Calculated properties

crystal  symmetry  method  remark  net magnetization [μB/atom]  measured
LiTb₃Al₂  P3̄m1  DFT (r2SCAN)  4f moments left out  0.00  -
BaCoSiO4  P63  r²SCAN+U+rVV10  the magnetic order is undecided  0.00  -
Ba2CaO3  Fddd  DFT (r2SCAN)  -  0.00  -
Sr₂Zn₃As₂O₂  I4/mmm  DFT (r2SCAN)  -  0.00  -
Cs3SiF7  P4/mbm  DFT (r2SCAN)  -  0.00  -
Rb₃ErF₆  Fm3̄m  r²SCAN+rVV10  4f moments left out  0.00  -
La₂GdO₃  P3̄m1  DFT (r2SCAN)  -  0.00  -
perovskite gadolinium nickelate  Pnma  DFT (r2SCAN)  the magnetic order is undecided  1.60  saturation moment per atom = 1.5 μB (powder, in a saturating field, 2 K, magnetization to 14 T)
NiCu₇  Fm3̄m  DFT (r2SCAN)  -  0.00  -
trigonal yttrium oxide sulfide  -  DFT (r2SCAN)  -  0.00  -
In3Sn  C2/m  DFT (r2SCAN)  -  0.00  -
Ti₃GaC₂ MAX phase  -  DFT (r2SCAN)  -  0.00  -